LDA run on Ti3NiSi4 (Pm), +1.5% uniaxial deformation along [001] finished: density of electronic states g(E) within roughly 0.2 eV on either side of the Fermi level = 0.534 states/eV per atom, elastic strain energy = 0.692 meV per atom, σ (uniaxial, tension positive) = 0.748 GPa
PBE run on MnO (I-4m2), on the lattice of CoO finished: magnetic moment = 0.00 μB/atom
PBEsol run on body-centered cubic Ga (Im-3m) (remark: doubtful: it includes the strain energy of another functional's geometry) finished: energy difference ΔE with respect to the Cmce phase = 33.22 meV per atom
optB88-vdW run on Sr2HfTiO6 (C2/m) finished: conduction-band effective mass = 0.75 m_e
PBE run on ReSb4 (P-1), +1% (100) biaxial strain, out-of-plane dimension fixed finished: density of electronic states g(E) within roughly 0.2 eV on either side of the Fermi level = 0.368 states/eV per atom
GFN1-xTB (tight binding) run on In4SbAs3 (P3m1), -0.8% biaxial strain in the (0001) plane finished: volume = 29.4 Å³ per atom
PBE run on Mo6IrAu (Pm-3), +3% (110) biaxial strain, out-of-plane dimension fixed finished: calculated energy gap = 0.00 eV
PET-OMAD-S (machine-learned potential) run on ordered Ge0.75Si0.25O2 (C2/m), under uniaxial strain of -2.4% in the [100] direction, other dimensions fixed finished: elastic strain energy = 5.221 meV per atom, σ (uniaxial, tension positive) = -8.008 GPa
PBE run on ordered Hf0.5Zr0.5O2 (P-4m2), -0.5% uniaxial deformation along [001] (remark: doubtful) finished: softest optical mode frequency at q = 0 (negative if unstable) = 71.97 1/cm
LAK run on V3RuCo2Si3 (Imm2) finished: density of electronic states g(E) within roughly 0.2 eV on either side of the Fermi level = 0.443 states/eV per atom
PBEsol run on Gd2SeP (R-3m) (remark: doubtful) finished: density of electronic states g(E) within roughly 0.2 eV on either side of the Fermi level = 0.521 states/eV per atom
BLYP run on Al2Te3 (R3) finished: calculated energy gap = 0.62 eV [observed: Al2Te3 (phase not stated): band gap = 2.4 eV]
r²SCAN run on CrB-type VB finished: density of electronic states g(E) within roughly 0.2 eV on either side of the Fermi level = 0.282 states/eV per atom, Fermi velocity averaged over the Fermi surface = 4.115 10⁵ m/s, temperature of fusion (T_fus) = 2983 K [observed: melting point = 2824 K]
r²SCAN run on K2AgTlI6 (Fm-3m), at 2 GPa finished: density of electronic states g(E) within roughly 0.2 eV on either side of the Fermi level = 0.225 states/eV per atom
SevenNet-l3i5 (machine-learned potential) run on delafossite CuInO2 (R-3m), +1.6% biaxial strain in the (11-20) plane finished: volume = 14.4 Å³ per atom [observed: unstrained CuInO2 (R-3m): volume = 13.60 Å³/atom (diffraction)]
r²SCAN run on MoFe2Al (I4/mmm) finished: density of electronic states g(E) within roughly 0.4 eV on either side of the Fermi level = 0.518 states/eV per atom, maximum spin magnetic moment on a single atom = 1.901 Bohr magnetons
PBE+D3(BJ) run on Ge3Si3N8 (Pm), -1% biaxial strain in the (001) plane (remark: doubtful) finished: hole effective mass mh* harmonically averaged over directions = 1.361 m_e
PBEsol run on Ga3PAs2 (I-4m2), lattice fixed to that of Al3PAs2 finished: softest optical mode frequency at q = 0 (negative if unstable) = 72.20 1/cm
GFN1-xTB (tight binding) run on WS2 (P6_3/mmc), biaxially strained by -2.4% in the (0001) plane finished: volume = 16.4 Å³ per atom [observed: unstrained WS2 (P63/mmc): volume = 17.68 Å³/atom (diffraction)]
LDA run on HfTe2 (P-3m1) finished: density of electronic states g(E) within roughly 0.2 eV on either side of the Fermi level = 0.304 states/eV per atom, Fermi velocity averaged over the Fermi surface = 5.513 10⁵ m/s
PBEsol run on NiPO3, 2D sheet (remark: not the ground state) finished: maximum spin magnetic moment on a single atom = 1.544 Bohr magnetons
PBEsol run on w-BN (P6_3mc), -1.5% uniaxial deformation along [11-20] finished: volume = 5.8 Å³ per atom [observed: unstrained BN (F-43m): volume = 5.91 Å³/atom (diffraction)]
PBEsol run on Ca2GaGe (Amm2) finished: volume = 24.7 Å³ per atom
MACE-MPA-0 (machine-learned potential) run on SrCaHfRuO6 (I-4) finished: E_f = -2.72 eV per atom
LDA run on La3Al (Pm-3m) finished: elastic modulus C44 = 28.24 GPa, Poisson's ratio from the Hill-averaged bulk and shear moduli = 0.287, longitudinal sound speed in the polycrystalline material = 3.451 km/s, transverse acoustic velocity vT in polycrystalline form = 1.885 km/s, Debye temperature ΘD from the average sound velocity = 203.0 K [observed: Debye temperature = 160 K (single crystal, calorimetric, T^3 term of the low-temperature heat capacity in 5 T)]
PBEsol run on KFeHf2O6 (Amm2) (remark: doubtful) finished: conduction-band effective mass = 4.38 m_e
PET-MAD-S 1.6 (machine-learned potential) run on MgZnO2 (Cm), +1.5% shear strain between [100] and [010] finished: elastic strain energy = 0.424 meV per atom, τ = 0.719 GPa
PET-OMat-S (machine-learned potential) run on ordered Sn0.125Ge0.875 (Cm) finished: E_f = 0.03 eV per atom
PBEsol run on ReMoO6 (P4/nmm) finished: volume = 13.5 Å³ per atom
PET-OMAD-S+D3(BJ) (machine-learned potential) run on InGaPSb (Pmm2), -2.4% (001) biaxial strain, out-of-plane dimension fixed finished: elastic strain energy = 13.00 meV per atom, mean in-plane stress σ∥ (positive = tensile) = -3.533 GPa
HSE06@PBE run on 2H-SnS2 finished: calculated minimum direct energy gap = 2.595 eV [observed: smallest direct gap = 2.88 eV (optical measurement)]
LDA run on Zr4S3Se4Te (Cm), lattice fixed to that of Mo4S3Se4Te finished: density of electronic states g(E) within roughly 0.4 eV on either side of the Fermi level = 0.618 states/eV per atom